| formula | symmetry | system | functional | remark | result | lab value |
|---|---|---|---|---|---|---|
| CsTlAs₂F₁₂ | P1̄ | -3.6% biaxial strain in the (001) plane, other dimensions held | GGA-PBEsol | - | electron effective mass m* 1.11 m0 | - |
| BAl₃As₄ | Amm2 | Pm order | PW91 | doubtful: it includes the strain energy of another functional's geometry | E − E(Amm2 ordering) -0.006 meV per atom | - |
| ordered Sn₀.₅Ge₀.₂₅Si₀.₂₅O₂ | C2 | +1.5% biaxial strain in the (100) plane, other dimensions held | GGA-PBEsol | - | electron effective mass m* 0.48 m0 | - |
| Na₂MnGe₂O₆ | Fdd2 | - | PBE+U | - | magnetic moment 0.46 μB per atom | - |
| Gd4Co2In5 | P2/m | - | PBE+U | - | maximum spin magnetic moment on a single atom 7.000 μ_B | - |
| vacancy-ordered double perovskite cesium hexachlorostannate | - | - | r2SCAN meta-GGA | - | cell volume per atom 32.0 Å3/atom | volume 30.78 Å³/atom (diffraction) |
| Si₆C₅Ge | P31m | - | r2SCAN meta-GGA | - | unit-cell parameter a 5.556 Å; c lattice constant 5.276 Å; density ρ 3.546 g cm⁻³; ⟨d_NN⟩ 1.938 Å | - |
| white tin (tin) | - | -1% biaxial strain in the (001) plane | PET-MAD-S 1.6 (machine-learned potential) | - | frequency of the lowest Γ-point optical mode (negative values denote imaginary frequencies) 39.59 cm⁻¹ | - |
| lanthanum cobaltite | Imma | spins ferromagnetic | GGA-PBE | - | cell volume per atom 11.5 Å3/atom | LaCoO3 (Pm-3m): volume 11.15 Å³/atom (diffraction) |
| Cd₃AsSb | Cmme | - | PET-MAD-S 1.6 (machine-learned potential) | without LO-TO splitting | maximum zone-center phonon frequency (no LO-TO splitting) 179 cm⁻¹ | - |
| CoAgSi₂ | Pmn2₁ | - | GGA-PBEsol | doubtful: it includes the strain energy of another functional's geometry | heat of formation -0.05 eV atom⁻¹ | - |
| Cs₃BrI₂ | C2/m | +3% biaxial strain in the (010) plane | GGA-PBE | - | theoretical energy band gap 3.82 eV | - |
| TaWB₂ | R3̄m | - | GGA-PBE | - | density of states within about 0.2 eV of the Fermi energy 0.352 states/eV per atom; Fermi-surface average of v_F 5.075 10⁵ m/s | - |
| TiVSi₂ | Pmmm | - | r2SCAN meta-GGA | - | frequency of the lowest Γ-point optical mode (negative values denote imaginary frequencies) 89.87 cm⁻¹ | - |
| Ni₄AgCuSn₂ | R3̄m | -0.8% biaxial strain in the (0001) plane | GGA-PBE | - | unit-cell parameter a 4.267 Å; c lattice constant 21.36 Å; density ρ 9.520 g cm⁻³; ⟨d_NN⟩ 2.579 Å; smallest first-neighbour distance of tin 2.582 Å; distance from tin to the furthest atom in its first coordination sphere 3.045 Å | - |
| BaSrTi2O6 | P4/mmm | - | GGA-PBEsol | doubtful | directional harmonic mean hole mass ⟨1/m_h*⟩⁻¹ 1.110 m0 | - |
| ordered Cd₀.₂₅Hg₀.₂₅Zn₀.₅S | P3m1 | - | GGA-PBE | without LO-TO splitting | maximum zone-center phonon frequency (no LO-TO splitting) 319 cm⁻¹ | - |
| LiMg₂ | P6₃/mmc | +2% uniaxial strain along [0001] | PET-OMat-S (machine-learned potential) | - | cell volume per atom 21.9 Å3/atom | - |
| Ba₂SrIrO₆ | Fm3̄m | -3% uniaxial strain along [001], other dimensions held | GGA-PBEsol | not the ground state | maximum spin magnetic moment on a single atom 0.000 μ_B; total energy per atom referenced to zero strain 12.51 meV per atom; uniaxial tensile stress (negative in compression) -8.829 GPa | - |
| Nb2CN | I4/mmm | - | PET-OMAD-S (machine-learned potential) | - | heat of formation -0.92 eV atom⁻¹ | - |
| ordered Ta₀.₂Nb₀.₈P | C2/m | - | GGA-PBE | - | density of states within about 0.2 eV of the Fermi energy 0.637 states/eV per atom | - |
| SnPbS2 | P4/nmm | on the lattice of SnPbSe2 | GGA-PBE | - | theoretical energy band gap 0.60 eV | unstrained SnPbS2 (Pnma): optical gap 1.05 eV |
| Ge₂Sb₂Se₂Te₃ | Cm | -1.5% biaxial strain in the (100) plane | r2SCAN meta-GGA | - | total energy per atom referenced to zero strain 3.006 meV per atom; direction-averaged in-plane stress σ_ip (positive for tension) -1.138 GPa | - |
| YScN₂ | Cm | - | LAK | doubtful: it includes the strain energy of another functional's geometry | heat of formation -1.94 eV atom⁻¹ | - |
| GeNbCSn | Pmm2 | - | GGA-PBE | - | theoretical energy band gap 0.00 eV | - |
| Ti3CN2 | Immm | -2.4% biaxial strain in the (010) plane | GFN1-xTB (tight binding) | - | cell volume per atom 9.2 Å3/atom | - |
| ordered PbZr₀.₅Ti₀.₅O₃ | Pmm2 | - | GGA-PBEsol | doubtful | directional harmonic mean hole mass ⟨1/m_h*⟩⁻¹ 0.511 m0 | - |
| HfP2S6 | Fdd2 | - | GGA-PBE | - | directional harmonic mean hole mass ⟨1/m_h*⟩⁻¹ 1.544 m0 | - |
| Ag₂PtO₂ | R3̄m | - | GGA-PBE | doubtful | density ρ 9.190 g cm⁻³; c lattice constant 28.94 Å | - |
| LaNiAl₃ | I4mm | - | GGA-PBE | - | heat of formation -0.56 eV atom⁻¹ | - |
| Ti6GaAlC2 | P4/mmm | - | PET-OMat-S (machine-learned potential) | without LO-TO splitting | maximum zone-center phonon frequency (no LO-TO splitting) 702 cm⁻¹ | - |
| ordered Ga₀.₅Al₀.₅P₀.₅As₀.₅ | P3m1 | -1% biaxial strain in the (0001) plane | GLLB-SC | - | directional harmonic mean hole mass ⟨1/m_h*⟩⁻¹ 0.251 m0 | - |